First-principles data

| Compound | Space group | Case | Theory | Remark | Result | observed |
|---|---|---|---|---|---|---|
| Ga1 Nb4 Si1 | I422 | - | PBEsol | - | atomic volume 16.3 A^3/atom | - |
| ordered CdS0.25Se0.75 | Pm | biaxial ε∥ = +1.6%, (001) plane | HSE06 | - | calculated lowest direct band-gap energy E_dir 1.518 eV; strain energy per atom 3.330 meV atom⁻¹; average in-plane normal stress (+ tensile, − compressive) 1.186 GPa | - |
| Ga2AlBP4 | Amm2 | -4.5% uniaxial strain along [010] | r2SCAN+D4 | doubtful | average high-frequency dielectric constant 9.298; directionally averaged long-wavelength refractive index 3.049 | - |
| Ge7C | Cm | - | SevenNet-0 (machine-learned potential) | doubtful: it relaxed to a cell whose proportions differ from the given one's by over 8% | lowest ω_opt(Γ) (< 0 if imaginary) 54.51 cm⁻¹ | - |
| As4 Zr3 | I-43d | - | PET-OMAD-S (machine-learned potential) | - | formation energy -0.99 eV/atom | - |
| MnGa4 | Im-3m | at 4 GPa | rMS-RPBEl | - | electronic density of states near the Fermi level (within about 0.4 eV) 0.264 states/eV per atom; largest local magnetic moment (spin contribution) 1.399 Bohr magnetons | MnGa4 (Im-3m): ordered moment 0.8 μB (for Mn, at 1.5 K, by neutron powder diffraction, on a polycrystal) |
| Hf2 Sn1 | I4/mcm | - | LDA | - | atomic volume 21.1 A^3/atom | - |
| KAlS2 | C2/c | - | AK13 | doubtful | directional harmonic mean hole mass ⟨1/mh*⟩⁻¹ 2.751 m_0 | - |
| Sb2Ti4O11 | C2/m | - | CAM-B3LYP | without LO-TO splitting | ω_max(Γ) 958 cm⁻¹ | - |
| Mo6 Ta1 | R-3m | biaxial ε∥ = +2%, (0001) plane | MACE-MPA-0 (machine-learned potential) | - | atomic volume 16.3 A^3/atom | - |
| O3 Ti1 V1 | R3c | - | optB88-vdW | not the ground state | magnetic moment 0.48 μB per atom | - |
| LiNbO3 | P4mm | - | HSE06 | - | calculated band-gap energy 3.44 eV | LiNbO3 (trigonal, R3c): band gap 4.0 eV |
| Ta2 V3 | Fmmm | under 12 GPa pressure | PBEsol | - | electronic density of states near the Fermi level (within about 0.2 eV) 1.258 states/eV per atom | - |
| NaTlS2 | P-6m2 | - | PBEsol+D3(BJ) | - | formation energy -0.54 eV/atom | - |
| Au1 Na2 O4 P1 | I-42m | same cell size and shape as Na2AgPO4 | r2SCAN | - | lowest ω_opt(Γ) (< 0 if imaginary) -86.23 cm⁻¹; average high-frequency dielectric constant 3.400; directionally averaged long-wavelength refractive index 1.844 | - |
| Ba3 O9 Sc4 | R-3 | biaxial ε∥ = +4.5%, (11-20) plane | PBEsol | without LO-TO splitting | ω_max(Γ) 657 cm⁻¹ | - |